Computed values

| Formula | Space group | Method | Formation energy from the elements [eV/atom] | measured |
|---|---|---|---|---|
| 3R-LaCuO₂ | - | revTPSS | -2.2 | - |
| BaB6 | Pm-3m | rev-vdW-DF2 | -0.5 | formation enthalpy = -79.6 kcal/mol (298 K) |
| α-strontium metatantalate | - | DFT-r2SCAN | -3.3 | - |
| AlB2-type magnesium diboride | P6/mmm | PBE0 | -0.1 | formation enthalpy = -55.66 kJ/mol (calorimetry) |
| zircon-type LuVO4 | I41/amd | PBE+U | -3.1 | - |
| wurtzite-stannite Cu2CdGeS4 | Pmn21 | vdW-DF2 | -0.5 | - |
| BGSe (BaGa₄Se₇) | Pc | vdW-DF2 | -0.9 | - |
| Bi₃(TeO₆)(BO₃) | P6₃ | DFT-r2SCAN | -1.6 | - |
| CsNbB2O6 | Pmn21 | HSEsol | -2.7 | - |
| SmPd₂Al₃ | P6/mmm | OFR2 | -0.9 | - |
| CsCl-type YRh | - | BLYP | -1.0 | formation enthalpy = -152.2 kJ/mol (powder, direct synthesis calorimetry at 1473 K) |
| lithium tetraborate (Li₂B₄O₇) | I4₁cd | r²SCANh | -2.6 | formation enthalpy = -804 kcal/mol, or -2.68 eV/atom (298 K) |